DFT results

| compound | symmetry | system | experiment | theory | remark | result |
|---|---|---|---|---|---|---|
| ordered CdS0.5Se0.25Te0.25 | P3m1, trigonal | ε_[0001] = -3%, uniaxial | - | PBEsol | - | cell length a 4.315 Å; length of lattice vector c 13.56 Å; density 5.469 g/cm3; ⟨dNN⟩ 2.570 Å; shortest Cd–neighbor distance in the first coordination shell 2.514 Å; distance from cadmium to the furthest atom in its first coordination sphere 2.786 Å |
| CaFeIrGe2 | F222, orthorhombic | I-4m2-ordered | - | r2SCAN | - | cell length a 5.733 Å; lattice parameter b 5.734 Å; length of lattice vector c 10.70 Å; density 8.183 g/cm3; ⟨dNN⟩ 2.595 Å |
| CaLaIr4As4 | P4/mmm, tetragonal | (001) plane strained biaxially by +1.5% | - | r2SCAN | - | cell length a 4.104 Å; length of lattice vector c 11.64 Å; density 10.57 g/cm3; ⟨dNN⟩ 2.631 Å; shortest Ca–neighbor distance in the first coordination shell 3.269 Å; distance from calcium to the furthest atom in its first coordination sphere 3.528 Å |
| Ru8Si | I4/mmm | - | - | r2SCAN | - | cell length a 8.014 Å; length of lattice vector c 3.776 Å; density 11.46 g/cm3; ⟨dNN⟩ 2.613 Å; shortest Ru–neighbor distance in the first coordination shell 2.597 Å; distance from ruthenium to the furthest atom in its first coordination sphere 2.736 Å |
| A15 V3Au | - | - | a = 4.88 Å (A15) | r2SCAN | - | cell length a 4.845 Å; density 10.22 g/cm3; ⟨dNN⟩ 2.494 Å; shortest V–neighbor distance in the first coordination shell 2.422 Å; distance from vanadium to the furthest atom in its first coordination sphere 2.967 Å |
| C12H10N2Te2 | P1, triclinic | at 4.5 GPa | - | r2SCAN+D3(BJ) | - | cell length a 4.978 Å; lattice parameter b 6.612 Å; length of lattice vector c 8.376 Å; density 2.873 g/cm3; ⟨dNN⟩ 1.245 Å; shortest C–neighbor distance in the first coordination shell 1.085 Å |
| orthorhombic FeB4 | - | ε_[010] = +2%, uniaxial | FeB4 (Pnnm): a = 4.579, b = 5.298, c = 2.999 Å (diffraction, on the paper's own axes) | r2SCAN | - | cell length a 4.490 Å; lattice parameter b 5.359 Å; length of lattice vector c 2.987 Å; density 4.579 g/cm3; ⟨dNN⟩ 1.772 Å; shortest Fe–neighbor distance in the first coordination shell 2.000 Å |
| Ti5Ga3 | Cmmm, orthorhombic | - | - | r2SCAN | doubtful: a label or description may not fit the structure that was computed | cell length a 6.200 Å; lattice parameter b 9.098 Å |
| Hf6VSb2 | P-62m, hexagonal | at 6 GPa | - | r2SCAN | - | cell length a 7.575 Å; length of lattice vector c 3.638 Å; density 12.54 g/cm3; ⟨dNN⟩ 2.786 Å; shortest Hf–neighbor distance in the first coordination shell 2.590 Å; distance from hafnium to the furthest atom in its first coordination sphere 3.638 Å |
| Al5N3As2 | I4/mmm, tetragonal | - | - | r2SCAN | - | cell length a 3.198 Å; length of lattice vector c 25.42 Å; density 4.174 g/cm3; ⟨dNN⟩ 2.035 Å |
| Xe | P63/mmc, hexagonal | at 8 GPa | Xe (P63/mmc): a = 4.34 Å (film, 26 K); Xe (fcc, Fm-3m) at ambient pressure: density 3.78 g/cm³ (4 K) | HSE06+D3 | - | cell length a 3.744 Å; length of lattice vector c 6.117 Å; density 5.874 g/cm3; ⟨dNN⟩ 3.744 Å; shortest Xe–neighbor distance in the first coordination shell 3.744 Å; distance from xenon to the furthest atom in its first coordination sphere 3.745 Å |
| C4H6I2N2Zn | Cmcm, orthorhombic | - | a = 8.705, b = 11.391, c = 10.512 Å (220 K, diffraction, on the paper's own axes) | r2SCAN+D3(BJ) | - | cell length a 8.643 Å; lattice parameter b 11.04 Å; length of lattice vector c 10.61 Å; density 2.633 g/cm3; ⟨dNN⟩ 1.360 Å; shortest I–neighbor distance in the first coordination shell 2.542 Å |
| FeCoNi6B4 | Amm2, orthorhombic | - | - | r2SCAN | - | cell length a 4.172 Å; lattice parameter b 7.119 Å; length of lattice vector c 6.989 Å; density 8.162 g/cm3; ⟨dNN⟩ 2.097 Å; shortest B–neighbor distance in the first coordination shell 2.035 Å |
| In3GaTeSe2S | Pm | - | - | HSE06+D3 | - | cell length a 6.911 Å; lattice parameter b 4.008 Å; length of lattice vector c 8.866 Å; density 5.122 g/cm3; ⟨dNN⟩ 2.549 Å |
| Ag3HfF7 | Cm, monoclinic | - | - | r2SCAN | - | cell length a 7.711 Å; lattice parameter b 7.537 Å; length of lattice vector c 6.238 Å; density 6.709 g/cm3; ⟨dNN⟩ 2.129 Å; β angle of the conventional unit cell 119.9 ° |
| Fe3Pd2Ni | Imma, orthorhombic | (001) plane strained biaxially by -0.8% | - | PBEsol | - | cell length a 3.625 Å; lattice parameter b 7.302 Å; length of lattice vector c 11.20 Å; density 9.840 g/cm3; ⟨dNN⟩ 2.530 Å; shortest Fe–neighbor distance in the first coordination shell 2.488 Å |
| TiS | P-6m2, hexagonal | at 4 GPa | TiS (P-6m2) at ambient pressure: a = 3.287, c = 3.21 Å (powder); TiS (rhombohedral, high temperature form) at ambient pressure: density 4.5 g/cm³ | r2SCAN | - | cell length a 3.235 Å; length of lattice vector c 3.197 Å; density 4.581 g/cm3; ⟨dNN⟩ 2.458 Å; shortest S–neighbor distance in the first coordination shell 2.458 Å; distance from sulfur to the furthest atom in its first coordination sphere 2.458 Å |
| TiPdAu6 | C2/m | -1% uniaxial strain along [100] | - | r2SCAN | - | cell length a 8.900 Å; lattice parameter b 4.119 Å; length of lattice vector c 8.332 Å; density 16.42 g/cm3; ⟨dNN⟩ 2.833 Å; shortest Ti–neighbor distance in the first coordination shell 2.840 Å |
| AuI | Cmcm | - | AuI (P42/ncm): density 8.25 g/cm³ (293 K, pycnometry) | rev-vdW-DF2 | - | cell length a 6.726 Å; lattice parameter b 7.020 Å; length of lattice vector c 5.705 Å; density 7.986 g/cm3; ⟨dNN⟩ 2.638 Å |
| C6H4BrNO | P21, monoclinic | at 2 GPa | C6H4BrNO (P21): a = 6.436, b = 3.837, c = 12.878 Å (single crystal, 100 K, single-crystal diffraction, on the paper's own axes) | r2SCAN+D3(BJ) | doubtful: this method may have relaxed the cell to another structure than the given one | cell length a 6.676 Å; length of lattice vector c 11.35 Å |
| L12 FePd3 | - | without spin polarization | FePd3 (AuCu3 type, Pm-3m): a = 3.852 Å (296 K, partially ordered, 12% Pd on Fe sites, neutron powder diffraction) | r2SCAN | - | cell length a 3.810 Å; density 11.26 g/cm3; ⟨dNN⟩ 2.694 Å |
| Fe4CoNi15 | P4/mmm, tetragonal | at 6 GPa | - | r2SCAN | - | cell length a 3.473 Å; length of lattice vector c 17.45 Å; density 9.173 g/cm3; ⟨dNN⟩ 2.456 Å; shortest Ni–neighbor distance in the first coordination shell 2.456 Å; distance from nickel to the furthest atom in its first coordination sphere 2.465 Å |
| MgCd2Te3 | Cc, monoclinic | - | - | HSE06 | - | cell length a 7.993 Å; lattice parameter b 13.84 Å; length of lattice vector c 7.999 Å; density 5.031 g/cm3; ⟨dNN⟩ 2.810 Å; β angle of the conventional unit cell 109.5 ° |
| SrMoW5S8 | P1, triclinic | at 5 GPa | - | r2SCAN | - | cell length a 6.444 Å; lattice parameter b 6.487 Å; length of lattice vector c 6.525 Å; density 8.282 g/cm3; ⟨dNN⟩ 2.434 Å; shortest Sr–neighbor distance in the first coordination shell 2.799 Å |